Simulation summary

According to PET-OMat-S (machine-learned potential), monoclinic AuCu3Ge4 in No. 10 (+1.5% uniaxial strain along [100]) has a volume of 17 Å³ per atom. At the GGA-PBE level, Pb2HfTiO6 in P4/mmm shows a volume of 14 Å³ per atom. As measured, KInP2S7 (C2) has a volume of 24.74 Å³/atom (diffraction). At the r²SCAN level, KInP2S7 in C2 shows a volume of 26 Å³ per atom. At the GGA-PBEsol level, rhombohedral Li2TaNbO6 in No. 148 (+0.8% biaxial strain in the (0001) plane) shows a volume of 11 Å³ per atom. Experiment gives CO2 (Pa-3) a volume of 14.82 Å³/atom (150 K, diffraction). At the GGA-PBE level, monoclinic carbon dioxide in No. 15 shows a volume of 8 Å³ per atom. In experiments on LaPt5 (P6/mmm), the volume is 18.42 Å³/atom (diffraction). At the MACE-MPA-0 (machine-learned potential) level, LaPt5 in P6/mmm shows a volume of 19 Å³ per atom. At the SevenNet-l3i5 (machine-learned potential) level, hexagonal Cu2Cd5 in No. 194 shows a volume of 19 Å³ per atom. According to GGA-PBE, orthorhombic Li2Ag2Sn2Sb3As in No. 42 (-0.8% biaxial strain in the (100) plane) has a volume of 27 Å³ per atom.